DFT results

HSE06 hybrid DFT predicts that a neutral Cl interstitial in Li6PO5Cl in F-43m (52-atom cell) has a calculated maximum gap around the Fermi energy of 6.028 eV, a calculated gap between the highest occupied and lowest unoccupied levels of 1.067 eV, a net spin magnetic moment per cell of 1 μB and a largest local spin magnetic moment μ<sub>spin</sub> of 0.500 μB.
DD-r2SCANH predicts that Mg4Zn4S5Se3 in P3m1 has a calculated maximum gap around the Fermi energy of 3.545 eV and a calculated gap between the highest occupied and lowest unoccupied levels of 3.545 eV.
B1WC gives a Bi<sub>Pb</sub> center in FrPbF<sub>3</sub> in R3c (1 in 6) a calculated maximum gap around the Fermi energy of 1.988 eV, a calculated gap between the highest occupied and lowest unoccupied levels of 1.501 eV, a net spin magnetic moment per cell of 1 μB and a largest local spin magnetic moment μ<sub>spin</sub> of 0.380 μB.
B3PW91 gives an As<sub>Ge</sub> center (site 1 of 3) in ordered Si<sub>0.5</sub>Ge<sub>0.5</sub> in P-6m2 (1 in 24) a calculated maximum gap around the Fermi energy of 0.244 eV and a calculated gap between the highest occupied and lowest unoccupied levels of 0.000 eV. Measurements on Si0.5Ge0.5 (alloy, amorphous) find an optical gap of 1.43 eV (film, hydrogenated a-Si,Ge:H, about 50 at.% Ge, magnetron sputtered, Tauc plot).
HSE03 predicts that K<sub>3</sub>In<sub>2</sub>Br<sub>5</sub> in I4/mmm has a calculated maximum gap around the Fermi energy of 2.263 eV and a calculated gap between the highest occupied and lowest unoccupied levels of 2.263 eV.
DD-r2SCANH gives 4H-SnS2 in P63mc a calculated maximum gap around the Fermi energy of 2.443 eV and a calculated gap between the highest occupied and lowest unoccupied levels of 2.443 eV. Experimentally, SnS2 (P63mc) has a band gap of 2.22 eV (4-layer polytype, optical absorption).
DD-r2SCANH gives Zr3GeO8 in Fmm2 a calculated maximum gap around the Fermi energy of 6.344 eV and a calculated gap between the highest occupied and lowest unoccupied levels of 6.344 eV.
r2SCAN+D3(BJ) predicts that a Bi<sub>Te</sub> center (site 2 of 3) in ordered CdSe<sub>0.375</sub>Te<sub>0.625</sub> in Cm (1 in 10) has a calculated maximum gap around the Fermi energy of 0.496 eV and a calculated gap between the highest occupied and lowest unoccupied levels of 0.000 eV.
HSE06+D3(BJ) predicts that β-indium monoselenide in P6<sub>3</sub>/mmc has a calculated maximum gap around the Fermi energy of 1.247 eV and a calculated gap between the highest occupied and lowest unoccupied levels of 1.247 eV. When InSe (P63/mmc) is measured, the band gap is 1.34 eV (single crystal, 17 K, optical absorption edge).
LC-ωPBE gives Sc<sub>3</sub>In<sub>2</sub>AlN<sub>6</sub> in Pmm2 a calculated maximum gap around the Fermi energy of 7.416 eV and a calculated gap between the highest occupied and lowest unoccupied levels of 7.416 eV.
DFT-LDA predicts that a Hf<sub>Sc</sub> center (site 1 of 2) in LaY<sub>3</sub>Sc<sub>4</sub>O<sub>12</sub> in Pm (1 in 8) has a calculated maximum gap around the Fermi energy of 4.245 eV and a calculated gap between the highest occupied and lowest unoccupied levels of 0.000 eV.
PBEsol+D3(BJ) gives Mg<sub>3</sub>Zn<sub>4</sub>O<sub>7</sub> in C2/m a calculated maximum gap around the Fermi energy of 2.148 eV and a calculated gap between the highest occupied and lowest unoccupied levels of 2.148 eV.
RS-DDH predicts that Gd substituting for Bi in Bi2O2Se in I4/mmm (1 in 10) has a calculated maximum gap around the Fermi energy of 1.431 eV, a calculated gap between the highest occupied and lowest unoccupied levels of 1.431 eV, a net spin magnetic moment per cell of 7 μB and a largest local spin magnetic moment μ<sub>spin</sub> of 6.935 μB.
HSE06 hybrid DFT gives a neutral O<sub>i</sub> center in La<sub>4</sub>YLuO<sub>9</sub> in Cm (30-atom cell) a calculated maximum gap around the Fermi energy of 5.174 eV and a calculated gap between the highest occupied and lowest unoccupied levels of 5.174 eV.
HSE06 hybrid DFT predicts that a neutral Li<sub>Th</sub> center in Li<sub>2</sub>ThTl<sub>2</sub>S<sub>4</sub> in C2/m (36-atom cell) (remark: doubtful: the moment doesn't fit the electron count, so bands are partly filled on this k-mesh) has a calculated maximum gap around the Fermi energy of 2.366 eV, a calculated gap between the highest occupied and lowest unoccupied levels of 0.000 eV, a net spin magnetic moment per cell of 0.503 μB and a largest local spin magnetic moment μ<sub>spin</sub> of 0.059 μB.
SOGGA predicts that wolframite-type gallium tantalate has a calculated maximum gap around the Fermi energy of 3.485 eV and a calculated gap between the highest occupied and lowest unoccupied levels of 3.485 eV. Experimentally, it has a band gap of 4.61 eV (powder, diffuse reflectance).
HSE06 hybrid DFT predicts that a neutral P vacancy in a sheet of GeP (48-atom cell) (remark: doubtful: a missing or small moment may come from starting with too little spin, or none) has a calculated maximum gap around the Fermi energy of 0.965 eV and a calculated gap between the highest occupied and lowest unoccupied levels of 0.000 eV.
revM06 predicts that Te substituting for Br (2-fold site) in Rb2NaScBr6 in I4/m (1 in 30) (remark: doubtful) has a calculated maximum gap around the Fermi energy of 2.920 eV.
PBE0-1/3 predicts that a Zn<sub>Cu</sub> center in Cu<sub>2</sub>PtC<sub>6</sub>N<sub>8</sub>H<sub>6</sub> in P-3m1 (1 in 6) has a calculated maximum gap around the Fermi energy of 3.141 eV, a net spin magnetic moment per cell of 1 μB and a largest local spin magnetic moment μ<sub>spin</sub> of 0.146 μB.
HSE06 hybrid DFT predicts that a Bi<sub>Ge</sub> center in HfTi<sub>2</sub>GeO<sub>8</sub> in Pmm2 (1 in 4) has a calculated maximum gap around the Fermi energy of 1.256 eV, a calculated gap between the highest occupied and lowest unoccupied levels of 0.978 eV, a net spin magnetic moment per cell of 1 μB and a largest local spin magnetic moment μ<sub>spin</sub> of 0.213 μB.
HSE06 hybrid DFT gives a neutral Cu<sub>i</sub> center in MgLaNO in Pca2<sub>1</sub> (32-atom cell) a calculated maximum gap around the Fermi energy of 1.726 eV and a calculated gap between the highest occupied and lowest unoccupied levels of 0.000 eV.
HSE06 hybrid DFT predicts that InGa<sub>5</sub>Al<sub>2</sub>Sb<sub>8</sub> in P1 has a calculated maximum gap around the Fermi energy of 0.600 eV and a calculated gap between the highest occupied and lowest unoccupied levels of 0.600 eV.
HSE06 hybrid DFT predicts that a Pt<sub>V</sub> center (site 3 of 4) in SrV<sub>4</sub>O<sub>10</sub> in P-1 (1 in 8) (remark: doubtful) has a calculated maximum gap around the Fermi energy of 1.823 eV.
r2SCAN meta-GGA gives an As<sub>S</sub> center (5-fold site) in CsPS<sub>3</sub> in Immm (1 in 18) a calculated maximum gap around the Fermi energy of 0.713 eV and a calculated gap between the highest occupied and lowest unoccupied levels of 0.713 eV.